Simulation summary

Hf2GeAs3 in P-4m2 by PET-MAD-S 1.6 (machine-learned potential) -> heat of formation -0.78 eV/atom
rhombohedral TaNaF₆ in R3̄m by r2SCAN meta-GGA -> heat of formation -3.30 eV/atom
MoNi2Ga in P4/mmm by HSE06 hybrid DFT (remark: doubtful: it includes the strain energy of another functional's geometry) -> heat of formation -0.15 eV/atom
trigonal GaGeSb in P3̄m1 by PET-MAD-S 1.6 (machine-learned potential) -> heat of formation -0.07 eV/atom
Li3AcAs2 in P-3m1 by HSE06 hybrid DFT -> heat of formation -1.15 eV/atom
monoclinic ZrHfB in P2₁/m, P21/m order with 54% unlike pairs by DFT (PBEsol) -> heat of formation -0.52 eV/atom
orthorhombic SnCd₃S₃Te in Amm2 by DFT-LDA (remark: doubtful: it includes the strain energy of another functional's geometry) -> heat of formation -0.43 eV/atom
yuanjiangite (AuSn) by OFR2 -> heat of formation -0.16 eV/atom; vs measured: formation enthalpy -30.51 kJ/mol (273 K, liquid-metal solution calorimetry)